First-principles data

- GaAl₂As₂Sb (I-4m2, #119), +2.25% [100] uniaxial strain: DD-r2SCANH calculated smallest direct gap 1.607 eV
- W₂SO₅ (P4mm, #99), under biaxial strain of +0.5% in the (110) plane: PBE0 calculated smallest direct gap 2.578 eV
- BaCdO₂ (P3₁21, #152), same cell size and shape as BaZnO₂: PBEsol calculated smallest direct gap 2.061 eV
- Ba3Sb2O8 (R-3m), on the lattice of Ba3As2O8: DSH+SOC calculated smallest direct gap 6.383 eV
- HgGa₂S₂Se₂ (C2, #5): GW (G0W0@r2SCAN) calculated smallest direct gap 2.383 eV
- YSc₂InN₄ (Cmmm, #65), under biaxial strain of +0.5% in the (001) plane: WC calculated smallest direct gap 0.751 eV
- Ca₂TlIO₆ (R3, #146): RS-DDH calculated smallest direct gap 4.593 eV
- MgAg₂SiTe₄ (I-4, #82): AK13 calculated smallest direct gap 1.759 eV
- K4OCl2 (I4/mmm): DD-RSH-CAM calculated smallest direct gap 4.428 eV
- RbSnInBr₄Cl₂ (C2, #5): LDA calculated smallest direct gap 2.330 eV
- AgAlS2 (P-4m2), at 1 GPa: LDA calculated smallest direct gap 1.397 eV [observed: AgAlS2 (I-42d): band gap = 3.19 eV (the energy of the direct band-edge exciton, at 300 K, by thermoreflectance spectroscopy, on a single crystal)]
- palladium tetrafluoride (PdF₄) (Fdd2, #43), under biaxial strain of +1.6% in the (001) plane: HSE06 calculated smallest direct gap 2.954 eV
- Mg₂PbSiSb₄ (I-4, #82), under biaxial strain of -0.8% in the (001) plane: HSE06 calculated smallest direct gap 0.841 eV, energy relative to the unstrained cell 0.732 meV/atom, mean in-plane stress, positive in tension -0.441 GPa
- NaGaPH (P3m1, #156): HSE06 calculated smallest direct gap 3.184 eV
- KLiO (Cmce): evGW0@r2SCAN calculated smallest direct gap 5.068 eV
- ordered Rb₀.₅K₀.₅F (R-3m, #166): PBEsol+D3(BJ) calculated smallest direct gap 6.139 eV